Ga2Al4P2Sb3As (P1) by HSE (remark: doubtful: it includes the strain energy of another functional's geometry) → alloy formation enthalpy from the Cm parent compounds GaAl2PAs2 and GaAl2PSb2 6.830 meV per atom
ZnGa2S4 (I-42m), (101) surface, 18.6 Å film by GGA-PBEsol → γ_surf 0.6 J/m2
zinc-blende indium antimonide, neutral In-on-Sb antisite defect, supercell of 32 atoms, under antimony-rich conditions by SevenNet-0 (machine-learned potential) → defect formation enthalpy ΔH_f 1.0 eV
In2Ga2AlAs5 (Cm), (010) surface plane, 8.2-Å-thick slab by SCAN → ionization potential 5.2 eV
α-germanium selenide, nanosheet, 1-layer slab by rev-vdW-DF2 → E_vac − E_CBM 3.5 eV [experimental value: GeSe (Pnma): electron affinity 4.27 eV (ionisation energy less the band gap)]
Hf3ZrV2Re6 (P3m1) by SevenNet-l3i5 (machine-learned potential) → cell volume per atom 17 A^3/atom
Ni3AgAl6 (P-3m1) by GGA-PBE → enthalpy of formation -0.4 eV per atom
Mg6HgSn (P4/mmm), neutral Sn vacancy, supercell of 32 atoms by BLYP → DOS within ~0.4 eV of E_F 0.389 states/eV per atom
Ti2GeO6 (C2) by GGA-PBEsol (remark: doubtful) → hole effective mass (harmonic mean over directions) 2.723 m_e
Fe2Ni (P-3m1), (10-10) surface plane, 16.8-Å-thick slab by PW91 → work function 4.0 eV
CaGaGeH (P3m1), (11-20) surface plane, 4.2-Å-thick slab by DFT-LDA → E_vac − E_CBM 3.6 eV
InCu2Sb (P-6m2) by GGA-PBE → c13 47.57 GPa, c33 138.5 GPa, c44 41.55 GPa, ν_H 0.324, speed of sound (longitudinal, polycrystalline) 3.889 km/s, transverse sound velocity v_t of the polycrystalline aggregate 1.983 km/s
GeS2O6 (P21/c) by GGA-PBE → average electron effective mass 0.67 m_e
AlN (aluminum nitride), nanosheet by HSE → E_vac − E_CBM 2.1 eV
Ti2CO (R-3m), P substituting for C, 1 in 7 by GGA-PBE → DOS within ~0.4 eV of E_F 0.434 states/eV per atom
zinc-blende aluminum arsenide (F-43m), (110) surface plane, 6.1-Å-thick slab by GGA-PBE → γ_surf 0.8 J/m2